First-principles data

LDA run on InVP2Br2 in P-6m2, hexagonal, under biaxial strain of +1% in the (0001) plane finished: N(E) within ~0.2 eV of EF = 0.586 states/eV per atom, strain-induced change in total energy = 1.802 meV per atom, average in-plane stress (σxx + σyy)/2 (tensile > 0) = 1.297 GPa
vdW-DF-cx run on Hg2ZnS2Se in Imm2 finished: E_f = -0.4 eV per atom
HSE06 run on Hf4S3Te3Se2, nanosheet, isotropic in-plane strain of +2% finished: calculated band gap = 0.6 eV
PBEsol run on chalcopyrite magnesium silicon arsenide finished: directionally averaged hole effective mass (harmonic mean) = 0.217 m_0, arithmetic mean of the Voigt and Reuss shear moduli = 27.03 GPa, Hill-averaged Young's modulus = 70.87 GPa, single-crystal elastic constant C11 = 99.45 GPa, single-crystal elastic constant C12 = 45.90 GPa
PBEsol run on B-tantalum pentoxide, at a pressure of 2 GPa finished: calculated direct gap Eg,dir = 3.353 eV; vs observed: Ta2O5 (Amm2) at ambient pressure: band gap 4.0 eV (powder, diffuse reflectance)
r2SCAN run on Ni4Mg3Si3 in Pm, on the lattice of Ni4Cd3Si3 finished: N(E) within ~0.2 eV of EF = 0.257 states/eV per atom
r2SCAN+D3(BJ) run on Se3Cl2 in P21/c, monoclinic finished: a = 6.965 Å, lattice parameter b = 7.951 Å, c = 10.85 Å, calculated density = 3.905 g/cc, mean nearest-neighbour distance = 2.302 Å, lattice angle β of the conventional cell = 119.3 degrees
GFN1-xTB (tight binding) run on GeC, sheet, -0.8% uniaxial strain along a shortest lattice vector finished: calculated band gap = 2.4 eV
PBE run on AgFeOS in R3m, rhombohedral finished: volume per atom = 13 Å³ per atom
PET-OMat-S (machine-learned potential) run on Cu2Br3 in R-3c finished: lowest zone-center optical phonon frequency (negative if imaginary) = 43.50 cm^-1
LDA run on Ga2BAs3 in Imm2, orthorhombic finished: lowest zone-center optical phonon frequency (negative if imaginary) = 80.07 cm^-1
PBEsol run on normal spinel cobalt gallate, ε_[110] = +2%, uniaxial finished: net magnetization = 0.0 μB/atom
SevenNet-l3i5 (machine-learned potential) run on ZrN (zirconium nitride) in P63/mmc, hexagonal, ε_[1-100] = -2%, uniaxial finished: lowest zone-center optical phonon frequency (negative if imaginary) = 167.9 cm^-1
GFN1-xTB (tight binding) run on GaAl2P3 in Cm, +1.5% uniaxial strain along [001] finished: strain-induced change in total energy = 1.995 meV per atom, uniaxial normal stress (compression negative) = 1.928 GPa
r2SCAN run on La2Zr2O7 (lanthanum zirconate) in Fd-3m, cubic, ε_[001] = +4.5%, uniaxial finished: directionally averaged hole effective mass (harmonic mean) = 0.830 m_0, strain-induced change in total energy = 19.09 meV per atom, uniaxial normal stress (compression negative) = 9.797 GPa
rigid-ion Morse (force field) run on MgZnO2 in R3m, -2.25% biaxial strain in the (10-10) plane finished: strain-induced change in total energy = 6.061 meV per atom, average in-plane stress (σxx + σyy)/2 (tensile > 0) = -3.579 GPa